Within SevenNet-0 (machine-learned potential), Sc4RhNi2Zn (R-3m) is found to have a formation energy per atom of -0.62 eV atom⁻¹. Within r²SCAN, MgCd3S4 (No. 160) is found to have a formation energy per atom of -1.01 eV atom⁻¹. Within CAM-B3LYP, Cs2PdS2 (No. 71) (in the Cs2PdSe2 lattice) is found to have a calculated minimum vertical band gap of 5.591 eV. NbSn (No. 166) was studied in optPBE-vdW, where its formation energy per atom equals 0.15 eV atom⁻¹. Ba4Sr6PdAu (No. 47) was studied in MACE-MPA-0 (machine-learned potential), where its lowest optical phonon frequency at Γ (imaginary shown as negative) equals 14.79 1/cm. Within r²SCAN, HfV3C3Si (No. 160) (in the HfTa3C3Si lattice) is found to have a calculated band gap of 0.00 eV. Nb3MoSe2Te6 (No. 156) (-0.5% [1-100] uniaxial strain) was studied in rev-vdW-DF2, where its electronic density of states near the Fermi level (within about 0.4 eV) equals 0.686 states/eV per atom, its E_strain equals 0.217 meV atom⁻¹ and its stress along the uniaxial loading direction (positive for tension) equals -0.414 GPa. Within GGA-PBEsol, CaPt4In2Sn (No. 166) is found to have a formation energy per atom of -0.53 eV atom⁻¹. Rb4Al5In (No. 44) ((001) plane strained biaxially by +2%) was studied in r²SCAN, where its mean atomic volume equals 34.5 Å³ per atom. Within optPBE-vdW, Ta4B3P (No. 166) is found to have a formation energy per atom of -0.63 eV atom⁻¹. When unstrained ZnSnO3 (R-3) is measured, the optical gap is 3.7 eV (at an unstated temperature, by optical absorption). ilmenite-type zinc metastannate (+1% [0001] uniaxial strain) was studied in GLLB-SC, where its calculated band gap equals 3.43 eV. Within LAK, cubic pyrochlore calcium pyrotantalate is found to have an effective mass of electrons of 0.73 m_e. Within r2SCAN+rVV10, C5Br8F4N2O (C2/c) is found to have a theoretical density of 3.480 g/cm³, an average nearest-neighbor distance of 1.644 Å, a lattice parameter along the a axis of 12.94 Å, a unit-cell edge length b of 14.14 Å, a lattice constant c of 8.578 Å and a conventional-cell β of 94.77 degrees. Within r2SCAN+rVV10, Ru2RhNi2Pt5 (No. 166) (remark: doubtful: it includes the strain energy of another functional's geometry) is found to have a formation energy per atom of 0.22 eV atom⁻¹. Within GGA-PBEsol, CrAg3Te4 (No. 215) is found to have a magnetic moment of 0.14 Bohr magnetons per atom. W3Si2 (No. 127) ((001) plane strained biaxially by -1%) was studied in HSE06 (remark: doubtful), where its electronic density of states near the Fermi level (within about 0.2 eV) equals 0.349 states/eV per atom. Within r2SCAN+D3(BJ), C10H10Cl2HgN6O2 (No. 2) (pressurized to 1.5 GPa) is found to have a reciprocal of the direction-averaged inverse hole effective mass of 1.519 m_e. Fe2PdPtTe8 (No. 12) was studied in LDA, where its magnetic moment equals 0.09 Bohr magnetons per atom. Within B1WC, Ba2LaNbO6 (No. 12) (-1.5% [010] uniaxial strain) is found to have a calculated band gap of 4.52 eV. ScTiFe2C (No. 123) (in the ScMnFe2C lattice) was studied in HSE03, where its calculated band gap equals 0.00 eV. VW3O8 (Imm2) was studied in PBEsol+DMFT, where its calculated band gap equals 0.00 eV. Within HSE06, NaCuBrI (No. 156) (in the AgCuBrI lattice) is found to have a calculated band gap of 2.97 eV. Within AM05, Sn4S3Te (No. 38) ((100) plane strained biaxially by +0.8%) is found to have a calculated band gap of 0.00 eV. PtPdCd4 (P4/mmm) was studied in r²SCAN, where its electronic density of states near the Fermi level (within about 0.2 eV) equals 0.273 states/eV per atom. Within mBEEF, WRe2S4Se2 (No. 187) (remark: doubtful) is found to have a spin polarization P close to the Fermi level of 23.71 % and a maximum local spin moment of 0.447 μB. Within r²SCAN, TaMoSi2C4 (P3m1) is found to have a formation energy per atom of 0.02 eV atom⁻¹. When unstrained La2Sn2O7 (pyrochlore, Fd-3m) is measured, the band gap is 4.3 eV. pyrochlore lanthanum stannate (+1.5% [110] uniaxial strain) was studied in GGA-PBEsol, where its calculated band gap equals 2.72 eV. K2O (potassium oxide) (No. 136) was studied in LDA (remark: doubtful), where its reciprocal of the direction-averaged inverse hole effective mass equals 3.567 m_e. Within HSE06, Ni3Rh3Al2 (No. 47) (remark: doubtful) is found to have a lowest optical phonon frequency at Γ (imaginary shown as negative) of -356.9 1/cm. Within r²SCAN, Sc2NiAl3 (No. 166) is found to have a calculated band gap of 0.00 eV. HfWN (No. 129) was studied in BEEF-vdW, where its formation energy per atom equals -1.06 eV atom⁻¹. Cd2InSbO6 (No. 146) was studied in optPBE-vdW, where its effective mass of electrons equals 0.14 m_e.